Crystal & Symmetry & System & Functional & Remark & Result & experimental value \\
\hline
Nb2O5 & C2/m & - & HSE06 & doubtful: a label or description may not fit the structure that was computed & shear modulus (Hill average) 25.41 GPa; Young's modulus (Hill average) 67.59 GPa & Nb2O5 (P2/m): shear modulus = 58.5 GPa (polycrystal, 295 K, sonic resonance); Nb2O5 (phase not stated): Young's modulus = 180 GPa (298 K) \\
AsP & - & 2D slab & SOGGA & - & ionization potential 5.74 eV & - \\
Ag4InBi & F-43m & Sn substituting for In, 1 in 4 & HSE06 & doubtful: it includes the strain energy of another functional's geometry & substitution energy 0.30 eV & - \\
SnCrO2 & P6_3/mmc & neutral vacant Sn site, 32-atom cell & LDA & doubtful & density of states within about 0.4 eV of the Fermi level 0.347 states/eV per atom; spin polarisation near the Fermi level 64.79 % & - \\